Simulation summary

[LDA] MnCuZnAl (space group P4mm), at 12 GPa: DOS within ~0.2 eV of E_F = 0.434 states/eV per atom, Fermi velocity averaged over the Fermi surface = 4.175 10⁵ m/s, near-E_F spin polarization = -26.53 %, maximum atom-resolved spin moment = 2.080 μ_B
[rev-vdW-DF2] ZnCd2F6 (space group Immm): electron effective mass = 0.37 m₀
[GGA-PBEsol] cubic spinel zinc indate (remark: doubtful): static k value = 11.1
[GGA-PBE] WGeSi (space group I4mm): a-axis lattice constant = 3.287 Å, c-axis lattice parameter = 8.083 Å, calculated density = 10.82 g cm⁻³, mean nearest-neighbour distance = 2.649 Å, minimum first-shell distance around Ge = 2.647 Å, largest Ge–ligand distance in the first coordination shell = 2.710 Å
[r²SCAN] Co (space group Fm-3m): c12 = 177.3 GPa, c44 = 171.1 GPa, maximum atom-resolved spin moment = 1.870 μ_B [experiment: C12 = 160 GPa (298 K), C44 = 92 GPa (298 K); Co (cubic close-packed (fcc), nanocrystalline, Fm-3m): ordered moment = 1.8 μB (film, 21.6 nm, for Co, 300 K, SQUID magnetometry)]
[GGA-PBEsol] SnPb2S3 (space group Immm): calculated density = 6.970 g cm⁻³, mean nearest-neighbour distance = 2.900 Å, a-axis lattice constant = 4.131 Å, lattice parameter b = 5.849 Å, c-axis lattice parameter = 12.41 Å, average S-site bond length (6 nearest neighbors) = 2.924 Å
[GGA-PBE] GeZr2O6 (space group C2): cell volume per atom = 21.4 Å^3/atom
[rev-vdW-DF2] GaB7N8 (space group Imm2), pressure: 1.5 GPa: calculated lowest direct band-gap energy E_dir = 1.714 eV